Computed values

Q: What does rMS-RPBEl give for trigonal NaAgBaFeV$_{2}$O$_{8}$ [P3m1]?
A: The computed band-gap energy is 1.31 eV.

Task: estimate the optB86b-vdW result for triclinic C$_{8}$H$_{6}$O$_{4}$S$_{2}$W [P$\bar{1}$] (under an applied pressure of 1 GPa).
Answer: computed E$_{g}$ (direct) 1.804 eV

Task: estimate the MACE-MPA-0+D3(BJ) (machine-learned potential) result for triclinic CuV$_{2}$O$_{6}$ [P$\bar{1}$] (uniaxial [001] strain of +2%).
Answer: strain energy per atom 0.834 meV atom⁻¹ and uniaxial stress (tension positive) 1.048 GPa

Task: estimate the r²SCAN result for monoclinic Ta$_{2}$NbSe$_{4}$ [Pm].
Answer: mass per unit volume 8.360 g/cm^3, mean nearest-neighbour distance 2.605 Å, a-axis length 10.12 Å, lattice parameter b 3.449 Å, unit-cell parameter c 10.13 Å and conventional unit cell angle β 119.9 °

Q: What does rev-vdW-DF2 give for VSe2 [R-3m] (on the lattice of SnSe2)?
A: The net spin moment is 0.39 Bohr magnetons per atom.

Q: What does HSE06 give for monoclinic BaFeCoP$_{2}$ [C2] (remark: doubtful: it includes the strain energy of another functional's geometry)?
A: The energy difference ΔE with respect to the I$\bar{4}$m2 ordered configuration is 7.496 meV atom⁻¹.

Q: What does r2SCAN+D3(BJ)-ATM+SOC give for hexagonal Xe [P6$_{3}$/mmc] (under an applied pressure of 3 GPa)?
A: The hole conductivity effective mass (directional harmonic mean) is 0.854 m0.

Q: What does LDA give for trigonal Sr$_{2}$CdH$_{6}$ [P$\bar{3}$m1] (cell parameters taken from Sr$_{2}$MgH$_{6}$)?
A: The effective mass of electrons is 0.33 m0.

Q: What does PET-OMat-S+D3(BJ) (machine-learned potential) give for monoclinic Ti$_{2}$Sn$_{3}$S$_{5}$Se$_{5}$ [Cm] (+4.5% biaxial strain in (001), no Poisson relaxation)?
A: The strain energy per atom is 36.93 meV atom⁻¹ and the ⟨σ$_{∥}$⟩ (tension positive) is 5.312 GPa.

Q: What does BLYP give for tetragonal TlAu$_{2}$PO$_{4}$ [I$\bar{4}$2m]?
A: The hole conductivity effective mass (directional harmonic mean) is 1.103 m0.

Task: estimate the WC result for tetragonal K$_{2}$TeCl$_{4}$Br$_{2}$ [I4/mmm].
Answer: computed band-gap energy 2.23 eV

In the lab, CuInO2 (R-3m) shows a = 3.29, c = 17.39 Å (3-layer polytype, powder).
Q: What does HSE06 give for delafossite CuInO$_{2}$ [R$\bar{3}$m]?
A: The a-axis length is 3.310 Å, the unit-cell parameter c is 17.34 Å, the mass per unit volume is 6.368 g/cm^3, the mean nearest-neighbour distance is 1.924 Å, the minimum first-shell coordination distance d$_{min}$ of O is 1.838 Å and the d$_{max}$ from O to its first coordination shell is 1.838 Å.